Simulation summary

Crystal, Space group, Method, Volume [Å³/atom], measured
SrCaMgBi2, Cmc21, r2SCAN+rVV10, 32.6, -
Rb3Sb2Te6Zr, C2/m, r2SCAN+rVV10, 36.0, -
rubidium barium mercury selenide Rb2BaHg2Se4, C2/m, r2SCAN+rVV10, 32.7, -
C26H34N2O4, P-1, r2SCAN+rVV10, 8.2, -
Ca-Pd-Bi compound CaPd14Bi, P4/mmm, r²SCAN, 15.9, -
copper molybdenum oxide CuMoO4, P21/c, r2SCAN+U, 13.1, CuMoO4 (P-1): volume = 11.13 Å³/atom (diffraction)
lanthanum neptunium oxide La2Np2O7, Fd-3m, r²SCAN, 15.9, -
Zr2CuAl2, C2/m, r²SCAN, 18.1, -
ordered Sr0.5Ca0.5MgIn, P-3m1, r²SCAN, 29.1, -
cesium potassium thallium bromide CsK2TlBr4, P2/m, r2SCAN+rVV10, 38.1, -
V-Pd-Cu compound VPd3Cu2, P4/mmm, r²SCAN, 13.7, -
Mg-Ru-Zn compound Mg5RuZn6, Cmmm, r²SCAN, 16.2, -
palladium gallium antimonide Pd8GaSb2, Immm, r²SCAN, 16.4, -
barium platinum iodide Ba4PtI4, C2/m, r2SCAN+rVV10, 44.4, -
CuF6H2Hg, P21/c, r²SCAN, 12.1, -
La8Sb5Se, I-4, r2SCAN+rVV10, 31.4, -
strontium platinum copper germanide Sr2Pt4CuGe3, P-4m2, r²SCAN, 19.4, -
Sr-La-Pd compound SrLa3Pd8, P3m1, r²SCAN, 20.1, -
Ti-Au-Zn compound TiAu2Zn2, Cmcm, r²SCAN, 15.8, -
Sc-Ag-Sn compound Sc2Ag3Sn3, Pmmm, r²SCAN, 20.7, -
C14H4S12, P-1, r2SCAN+rVV10, 15.0, "volume = 15.67 Å³/atom (292 K, diffraction)"
Y-Rh-In compound Y2Rh3In, P-3m1, r²SCAN, 18.6, -
Cr-Pd-Au compound CrPd3Au2, Cmmm, r²SCAN, 15.7, -
chromium hafnium fluoride CrHfF6, I4/mmm, r2SCAN+U, 17.3, -
sodium vanadium tungsten oxide NaVWO6, Cm, r²SCAN, 12.8, -
C4H12F6N10Si, P-1, r2SCAN+rVV10, 8.7, -
Sr2Zn4Ga3Ge, P-4m2, r²SCAN, 20.2, -
HfZrZn2In, Amm2, r²SCAN, 18.6, -
La2SbSe, R-3m, r2SCAN+rVV10, 31.4, -
Ca-Y-Cu compound CaYCu4, Immm, r²SCAN, 18.8, -
Mg-Zn-Al compound Mg2Zn3Al, Fmmm, r²SCAN, 17.0, -
LaYCo2Si2, P4mm, r²SCAN, 18.9, -